Calculated properties

[DFT-PBE] CaMnO3 (Pnma), no spin: theoretical band gap = 0.0 eV [measured: CaMnO3 (Pnma): optical gap = 1.55 eV (at room temperature, from the onset of optical conductivity)]
[DFT-r2SCAN] NaMnBi (P4/nmm), +1.5% biaxial strain in the (110) plane, other dimensions held: magnetic moment = 0.0 μB/atom
[DFT-PBEsol] CuFeLi₂O₄ (I-4m2), ε = -1.5% along [001], all other strain components zero: magnetic moment = 0.5 μB/atom
[PET-OMat-S (machine-learned potential)] ordered Ni₃Ga₀.₅Al₀.₅ (P4/mmm), ε_biax = +1.5% in the (001) plane: volume = 11 Å³/atom
[DFT-PBE] Al₂Au₂SrK (Cm): formation energy = -0.4 eV/atom
[MACE-MPA-0+D3(BJ) (machine-learned potential)] rutile SnO₂ (P4₂/mnm): volume = 12 Å³/atom [measured: volume = 11.91 Å³/atom (diffraction)]
[DFT-PBE] GeC₇ (P-43m), ε_biax = +0.5% in the (001) plane: theoretical band gap = 2.2 eV
[HSE06@PBE] Na3OI (Pm-3m), +2.4% biaxial strain in the (001) plane: theoretical smallest direct gap = 3.336 eV
[DFT-PBEsol] Nb₂SrO₆ (P4/mmm): density = 5.009 g/cm³, mean distance to the nearest neighbour = 2.043 Å, lattice constant a = 3.925 Å, lattice constant c = 7.952 Å, mean distance from the Sr site to its 12 nearest neighbours = 2.723 Å [measured: Nb2SrO6 (monoclinic, P21/c): density = 5.11 g/cm³ (298 K)]
[DFT-PBE] HfZrNiGe4 (Cmcm): largest spin moment on one atom = 0.000 μB
[DFT-PBEsol] Ba4Bi3 (I-43d), +1.5% biaxial strain in the (111) plane, other dimensions held (remark: doubtful): density of states within about 0.4 eV of the Fermi level = 0.626 states/eV per atom
[HSE06@PBE] BiCdS₂Br (C2/m): theoretical band gap = 2.6 eV
[DFT-PBE] Mn₃Sr₂Ge₅ (Ibam): largest spin moment on one atom = 3.230 μB
[MACE-MPA-0+D3(BJ) (machine-learned potential)] InTe (R3m): lowest optical phonon at the zone centre (negative if imaginary) = 34.73 cm⁻¹
[DFT-r2SCAN] W₂Ta₃N₅ (Amm2): density = 15.48 g/cm³, mean distance to the nearest neighbour = 2.207 Å, lattice constant a = 2.877 Å, lattice constant b = 2.907 Å, lattice constant c = 25.16 Å, mean distance from the W site to its 6 nearest neighbours = 2.203 Å
[MACE-MPA-0 (machine-learned potential)] CoRuLu₂C₂ (Pmmm): bulk modulus = 150 GPa
[DFT-PBEsol] Ga₂InN₃ (Cm), ε_[010] = -2%, uniaxial: volume = 13 Å³/atom
[DFT-PBE] AlIn₂N₃ (P-3m1): electron effective mass = 0.14 m_e
[DFT-PBEsol] ordered Cu₂Sb₀.₅As₀.₅ (P4mm): lattice constant a = 3.867 Å, lattice constant c = 5.946 Å, density = 8.420 g/cm³, mean distance to the nearest neighbour = 2.506 Å, shortest distance from As to its first shell of neighbours = 2.523 Å, longest distance from As to its first shell of neighbours = 2.736 Å
[DFT-PBEsol] cubic CsPbBr3 (Pm-3m), +3% uniaxial strain along [110], other dimensions held (remark: without LO-TO splitting): highest zone-center phonon = 98 cm-1
[LAK] ordered Sn₀.₅Ge₀.₅Se, isolated sheet, under an in-plane biaxial strain of +2.4% (remark: doubtful): ionization potential = 5.2 eV
[DFT-PBEsol] Ta₂LiRbO₆ (Pmm2), ε_[100] = -1%, uniaxial: volume = 13 Å³/atom
[PBEsol+D3] As₂S₃, isolated sheet, in-plane uniaxial ε = -1%, ⊥ shortest lattice translation: energy relative to the unstrained cell = 0.487 meV/atom, uniaxial stress, positive in tension = -0.327 N/m
[DFT-PBEsol] Nb₂CuNaO₆ (R3) (remark: doubtful): hole mass (harmonic mean over directions) = 3.567 m_e